Calculated properties

We ran LDA on InGa3PSb2As (space group Pmm2) (-3% uniaxial strain along [001], other dimensions held) and found that its lowest ω_opt(Γ) (< 0 if imaginary) is 49.89 cm-1.

We ran rVV10 on 1T-PtSe2 (space group P-3m1, no. 164) (+2.25% shear, axes [11-20] and [0001]) and found that its average DOS within approximately ±0.2 eV of the Fermi level is 0.265 states/eV per atom, its mean Fermi velocity ⟨vF⟩ is 3.954 10⁵ m/s, its E_strain is 0.931 meV per atom and its shear component of the stress tensor is 0.602 GPa.

When tetragonal GaCuMo4 (space group I422, no. 97) (with the lattice vectors of Ta4CuGa) is calculated with LDA, the average DOS within approximately ±0.2 eV of the Fermi level is 0.729 states/eV per atom.

When Sn4As7N (space group R3) is calculated with PBEsol, the lowest ω_opt(Γ) (< 0 if imaginary) is 30.13 cm-1.

We ran BEEF-vdW on rhombohedral Cd3Sn2S2Te3 (space group R-3m, no. 166) (remark: doubtful: the cell's symmetry or starting geometry may have kept it from a lower structure) and found that its formation enthalpy is -0.36 eV atom⁻¹.

We ran PBEsol on rhombohedral CaSr7As4 (space group R3m, no. 160) and found that its lowest ω_opt(Γ) (< 0 if imaginary) is 46.00 cm-1.

We ran PET-OMat-S (machine-learned potential) on trigonal SnGaO3 (space group P-31m, no. 162) and found that its bulk elastic modulus is 95 GPa.

We ran WC on ScInAlN3 (space group P3m1) (remark: doubtful: it includes the strain energy of another functional's geometry) and found that its formation enthalpy is -0.97 eV atom⁻¹.

When tetragonal Ni4Pt4Fe (space group I4/mmm, no. 139) is calculated with BLYP, the magnetic moment is 0.74 Bohr magnetons per atom.

When tetragonal HgMgSiGeP4 (space group I-4, no. 82) is calculated with PBEsol, the mean atomic volume is 21.4 A^3/atom.

We ran SevenNet-0 (machine-learned potential) on orthorhombic CrTi7 (space group Cmmm, no. 65) and found that its formation enthalpy is -0.01 eV atom⁻¹.

When rhombohedral PtPdSr2 (space group R3m, no. 160) is calculated with PET-MAD-S 1.6 (machine-learned potential), the formation enthalpy is -0.63 eV atom⁻¹.

When Ga2NP (space group R3m) (+3% biaxial strain in the (0001) plane, other dimensions held) is calculated with HSE06, the calculated electronic band gap is 0.00 eV.

When TiWCu (space group I4mm) (on the lattice of TiWAl) is calculated with r²SCAN, the ρ0λ within the basal plane is 9.577 10⁻¹⁶ Ω m² and the c-axis resistivity scaling figure of merit (ρ0λ) is 13.26 10⁻¹⁶ Ω m².

Experimentally, CrN (Fm-3m) has an ordered moment of 2.4 μB (for Cr, in the orthorhombic phase below the Néel point, by neutron diffraction). We ran LDA on rock-salt CrN and found that its average DOS within approximately ±0.4 eV of the Fermi level is 1.075 states/eV per atom, its spin polarization near EF is 28.12 % and its highest spin magnetic moment among all atomic sites is 1.265 μ_B.

We ran LDA on rhombohedral Sn5S2Se2Te (space group R3m, no. 160) and found that its mean atomic volume is 25.5 A^3/atom.